First-principles data

We ran PET-OMAD-S+D3(BJ) (machine-learned potential) on marcasite FeS2 (Pnnm) and found that its mean atomic volume is 12.7 Å3/atom. When it is measured, the volume is 13.61 Å³/atom (diffraction).

We ran DFT (PBEsol) on tetragonal LaIrPdSb2 (P4/nmm) (-4.5% uniaxial strain along [001]) and found that its mean atomic volume is 21.7 Å3/atom.

We ran MACE-MPA-0 (machine-learned potential) on hexagonal LaIr2In9 (P6/mmm) and found that its mean atomic volume is 24.1 Å3/atom.

When tetragonal Cr2Ir2Co2GaSi (P-4m2) is calculated with r2SCAN meta-GGA, the mean atomic volume is 12.6 Å3/atom.

We ran r2SCAN meta-GGA on tetragonal ordered Hf0.25Zr0.75S2 (P-4m2) and found that its mean atomic volume is 20.7 Å3/atom.

We ran r2SCAN meta-GGA on WPtNi2Ge2 (P4mm) and found that its mean atomic volume is 13.6 Å3/atom.

When tetragonal Hf2Ir2Co2ZnIn (P-4m2) is calculated with PET-OMat-S (machine-learned potential), the mean atomic volume is 15.6 Å3/atom.

We ran DFT (PBEsol) on tetragonal CuAl8 (I4/mmm) and found that its mean atomic volume is 15.5 Å3/atom.